Simulation summary

According to PBE, Ge2ZrTiO6 (Fm-3m) has a volume of 12.8 Å³/atom.

According to PBE, tetragonal TiWRuNi (P4mm) has a volume of 14.3 Å³/atom.

At the PET-OMat-S (machine-learned potential) level, Fe2Ni3 (P-3m1) shows a volume of 11.1 Å³/atom.

According to LDA, rhombohedral PbSiCSn (R3m) has a volume of 18.8 Å³/atom.

At the PBE+U level, trigonal BaCr2Si2O8 (P-3m1) shows a volume of 16.3 Å³/atom.

According to PET-OMat-S (machine-learned potential), GdFeInO4 (I4mm) has a volume of 13.0 Å³/atom.

At the PET-OMat-S (machine-learned potential) level, tetragonal zirconium titanate (ZrTiO4) (P-4m2) (under 10 GPa) shows a volume of 10.3 Å³/atom.

At the PBEsol level, orthorhombic perovskite strontium zirconium oxide (Pnma) (uniaxial strain ∥ [010]: -1%) shows a volume of 13.6 Å³/atom. In the lab, unstrained SrZrO3 (Pnma) shows a volume of 13.79 Å³/atom (diffraction).

At the PBEsol level, rhombohedral Pb3CdSSe3 (R3m) ((0001) plane strained biaxially by +1%) shows a volume of 26.3 Å³/atom.

According to LDA, brookite titania has a volume of 10.4 Å³/atom. In experiments on it, the volume is 10.72 Å³/atom (diffraction).

According to CHGNet 0.3.0 (machine-learned potential), YFe3 (R-3m) (-0.75% uniaxial strain along [0001]) has a volume of 15.3 Å³/atom.

At the PET-OMat-S (machine-learned potential) level, hexagonal Rh5B4 (P6_3/mmc) shows a volume of 10.9 Å³/atom. Experiment gives Rh5B4 (P63/mmc) a volume of 10.72 Å³/atom (diffraction).

At the PBEsol level, calcite-type aluminium orthoborate (R-3c) shows a volume of 7.9 Å³/atom. Experimentally, AlBO3 (R-3c) has a volume of 7.91 Å³/atom (diffraction).

At the PET-OMat-S (machine-learned potential) level, monoclinic Ta3Co8Al (C2/m) (under 4.5 GPa) shows a volume of 12.1 Å³/atom.

At the MACE-MPA-0 (machine-learned potential) level, MnCoB2 (Pmn21) (+1.6% uniaxial strain along [100]) shows a volume of 7.8 Å³/atom.

According to rigid-ion Morse (force field), tetragonal Ba2TiSnO6 (P4/mmm) has a volume of 13.4 Å³/atom.